NbWTe3S, 2D slab / DFT (PBE) / density of states N(E) averaged over approximately EF ± 0.2 eV 0.816 states/eV per atom
BSb (P-6m2) / LDA (VWN) (remark: doubtful: the gap is so narrow that the bands may be crossed or inverted) / calculated bandgap 0.10 eV
cubic ordered In0.75Ga0.25P (P-43m, cubic) / DFT (PBEsol) / mass per unit volume 4.658 g/cm³ / mean distance to the closest neighbouring atom 2.443 Å / lattice parameter a 5.767 Å / avg. NN distance at the P site (4 neighbors) 2.499 Å
orthorhombic Nb4CN3 (Amm2, orthorhombic), P-6m2 order / BLYP / calculated bandgap 0.00 eV
MoO3, sheet, +2% biaxial strain in its plane / HSE06@PBE / E_vac − E_VBM 9.72 eV
wurtzite GaN (P63mc), -1.5% biaxial strain in the (0001) plane / GFN1-xTB (tight binding) / volume 12.7 Å³/atom [experimental value: unstrained GaN (P63mc): volume 11.52 Å³/atom (diffraction)]
rhombohedral NiZn (R-3m, rhombohedral) / MACE-MPA-0 (machine-learned potential) / volume 12.2 Å³/atom [experimental value: NiZn (Pm-3m): volume 12.30 Å³/atom (diffraction)]
hexagonal Ti3Co3Si2Ge (P-6, hexagonal), +1% biaxial strain in the (0001) plane / DFT (PBE) / lattice parameter a 6.149 Å / c-axis length 3.663 Å / mass per unit volume 6.217 g/cm³ / mean distance to the closest neighbouring atom 2.431 Å / shortest Ti–neighbor distance in the first coordination shell 2.567 Å / first-shell Ti bond distance (max.) 3.234 Å
monoclinic ordered InP0.875As0.125 (Cm, monoclinic), -2% biaxial strain in the (010) plane / PET-MAD-S 1.6 (machine-learned potential) / volume 25.4 Å³/atom
trigonal HfZr2S5Se (P3m1, trigonal) / HSE06@PBE / calculated smallest direct gap 2.076 eV
hexagonal PtMoTe4 (P-6m2, hexagonal) / DFT (PBE) (remark: doubtful: it includes the strain energy of another functional's geometry) / formation energy per atom -0.10 eV atom⁻¹
trigonal ordered AlSe0.75S0.25 (P3m1, trigonal) / PBE+D3(BJ) / hole eff. mass (directional harmonic avg.) 0.460 m_e / arithmetic mean of the Voigt and Reuss shear moduli 19.06 GPa / Young's modulus E in the Hill approximation 47.59 GPa / elastic stiffness c11 97.40 GPa / elastic stiffness c12 26.32 GPa
monoclinic Au3Ag2Sn (C2/m, monoclinic), -0.5% biaxial strain in the (001) plane / DFT (PBEsol) / volume 17.8 Å³/atom
trigonal Hf4CNS2 (P312, trigonal) / DFT (PBE) / volume 14.7 Å³/atom
monoclinic ordered Ga0.125Al0.875P (Pm, monoclinic), +2% uniaxial strain along [010] / DFT (PBEsol) / min. optical phonon freq. at Γ (imag. as negative) 91.08 1/cm / mean electronic dielectric constant ε∞ 8.680 / static refractive index n(0) averaged over directions 2.946
face-centered cubic Au / DFT (PBEsol) / density of states N(E) averaged over approximately EF ± 0.2 eV 0.284 states/eV per atom / ⟨vF⟩ 13.36 10⁵ m/s / arithmetic mean of the Voigt and Reuss shear moduli 23.83 GPa / Young's modulus E in the Hill approximation 68.39 GPa / elastic stiffness c11 192.5 GPa / elastic stiffness c12 165.9 GPa [experimental value: shear modulus 28.2 GPa (polycrystal), Young's modulus 80 GPa (fcc, 298 K), C11 191 GPa (fcc), C12 157 GPa (single crystal, 298 K, adiabatic)]